First-principles data

With HSEsol, we obtain for TlCuSe2 (I-42d, #122) a volume of 24.8 Å³ per atom. Measurements on it find a volume of 24.81 Å³/atom (diffraction).
With rVV10, we obtain for Er (erbium metal) (P6_3/mmc, #194) (remark: 4f moments left out) a spin moment of Er of 0.00 μB. Experiment gives it an ordered moment of 9 μB (hcp, for Er, neutron diffraction).
Calculations on α-CsCl (Pm-3m) with BLYP (remark: without LO-TO splitting) yield a highest zone-center phonon of 60 cm⁻¹. In experiments on CsCl (Pm-3m), the highest zone-centre phonon is 101 cm⁻¹ (film, far-infrared transmission).
With r2SCAN with spin-orbit coupling, we obtain for Na3Sn2ClF6 (R-3c, #167) (on the r2SCAN structure) a theoretical band gap of 3.64 eV. Experimentally, it has an optical gap of 3.88 eV (UV-vis-NIR diffuse reflectance edge).
With r2SCAN, we obtain for Nb2AlC MAX phase (P6_3/mmc, #194) an isotropic shear modulus of 120 GPa, an isotropic Young's modulus of 296 GPa, an isotropic Poisson's ratio of 0.234, an elastic constant C11 of 327 GPa, an elastic constant C12 of 106 GPa and an elastic constant C13 of 123 GPa. As measured, it has a shear modulus of 117 GPa (polycrystal, ultrasonic speeds of sound), a Young's modulus of 294 GPa (polycrystal) and a Poisson's ratio of 0.21 (polycrystal, ultrasonic speeds of sound).
Calculations on LaNiC2 (lanthanum nickel carbide) (Amm2, #38) with PBEsol yield a lattice constant a of 3.950 Å, a lattice constant b of 4.526 Å and a lattice constant c of 6.033 Å. Measurements on it find a = 3.957, b = 4.561, c = 6.199 Å (orthorhombic CeNiC2 type, 300 K, neutron powder diffraction, on the paper's own axes).
Calculations on B20 cobalt monosilicide (on the r2SCAN structure) with RPA (remark: from ferromagnetic hcp Co) yield a formation energy of -0.47 eV per atom. Measurements on it find a formation enthalpy of -24 kcal/mol (FeSi type).
Calculations on GdPd3 (Pm-3m, #221) with PET-OMat (a learned potential that was trained on PBE), at its own relaxed structure and not DFT's yield a volume of 17.9 Å³ per atom. When GdPd3 (Pm-3m) is measured, the volume is 16.98 Å³/atom (diffraction).